Simulation summary

Crystal, Space group, Case, observed, Theory, Remark, Result
HgAs2O6, P-31m, -, -, HSE06@PBE, -, computed Eg^dir 3.265 eV
PdTi₈, I4/mmm, -, -, EAM (force field), doubtful: it relaxed to a cell whose proportions differ from the given one's by over 8%, V/N 17.6 Å3/atom
InK₂CsCl₆, R-3, -, -, BLYP, -, low-frequency dielectric constant 6.2
AlGaBAs₃, P3m1, -, -, WC, -, frequency of the lowest Γ-point optical mode (negative values denote imaginary frequencies) 56.90 cm-1
HgMg₂O₃, R-3m, -, -, SevenNet-0 (machine-learned potential), -, frequency of the lowest Γ-point optical mode (negative values denote imaginary frequencies) 90.57 cm-1
GaRhFeZr, F-43m, at 12 GPa, -, r2SCAN, -, frequency of the lowest Γ-point optical mode (negative values denote imaginary frequencies) 213.2 cm-1
bismuth sulfide bromide (BiSBr), P2₁/m, +1.6% biaxial strain in the (100) plane, -, MACE-MPA-0+D3(BJ) (machine-learned potential), -, energy difference ΔE with respect to the unstrained lattice 2.241 meV/atom; ⟨σ∥⟩ (tension positive) 0.724 GPa
Cd3ZnO4, R3m, -, -, r2SCAN, -, V/N 15.1 Å3/atom
W₂ZrS₅Se, Cm, -, -, r2SCAN+rVV10, without LO-TO splitting, highest-frequency Γ mode without LO–TO splitting 429 cm-1
AlIn₂Cu₃O₆, C2/m, -, -, SG4, -, electron band mass 0.53 m_e
NbIrCuAl, F-43m, -, -, r2SCAN, -, V/N 14.6 Å3/atom
LuRb₃Cl₆, R-3, -, -, optPBE-vdW, doubtful, hole conductivity effective mass (directional harmonic mean) 1.595 m_e
ZrCuPdAl, F-43m, -, -, mBEEF, -, V/N 15.6 Å3/atom
GaPt₂Lu₂, C2/m, -, -, r2SCAN, -, cell parameter a 7.032 Å; length of lattice vector b 8.229 Å; c 4.286 Å; D_calc 13.68 g cm⁻³; ⟨dNN⟩ 2.705 Å; Ga–neighbour distance averaged over the 4 closest atoms 2.590 Å
stishovite (SiO2), P42/mnm, -3% uniaxial strain along [100], "unstrained SiO2 (P42/mnm): thermal conductivity = 80 W/(m K) (single crystal, 295 K, time-domain thermoreflectance)", PBEsol, -, frequency of the lowest Γ-point optical mode (negative values denote imaginary frequencies) 226.7 cm-1; average κL at 300 K 91.21 W/mK; κph(300 K) perpendicular to the c axis 74.62 W/mK; c-axis lattice thermal conductivity at 300 K 124.4 W/mK; orientation-averaged phonon thermal conductivity at 300 K for isotopically pure material 93.44 W/mK
calcium tungsten oxide (CaWO₄), I4₁/a, -, "static permittivity = 10.7 (powder, microwave permittivity measurement)", LDA, -, low-frequency dielectric constant 12.1
Ru₃WSi₄, R3, +0.75% shear strain between [11-20] and [1-100], -, optB88-vdW, -, computed band-gap energy 0.00 eV
Cu₂SrO₄, I4₁/a, -, -, PBEsol, -, bulk modulus B0 119 GPa
Al₃NiRu₂, Cmmm, -, -, r2SCAN, -, frequency of the lowest Γ-point optical mode (negative values denote imaginary frequencies) 153.6 cm-1
MgSrNI, P6₃mc, -, -, PBEsol, -, second-order elastic constant C13 25.08 GPa; second-order elastic constant C33 104.8 GPa; second-order elastic constant C44 17.89 GPa; Hill-averaged Poisson ratio 0.297; polycrystalline longitudinal sound velocity 4.319 km/s; vt (polycrystal) 2.322 km/s
Ni₅Ta, F-43m, +1.2% uniaxial strain along [111], -, PET-MAD-S 1.6 (machine-learned potential), without LO-TO splitting, highest-frequency Γ mode without LO–TO splitting 452 cm-1
NiMnCr4Se8, F-43m, -, -, HSE06, doubtful, largest local magnetic moment (spin contribution) 4.390 Bohr magnetons
PtMg₂O₄, Cmmm, -, -, SevenNet-l3i5 (machine-learned potential), without LO-TO splitting, highest-frequency Γ mode without LO–TO splitting 579 cm-1
MoNb₅, Cmmm, -3.6% uniaxial strain along [010], -, TM, -, mean density of states in a window of roughly ±0.2 eV centred on EF 1.196 states/eV per atom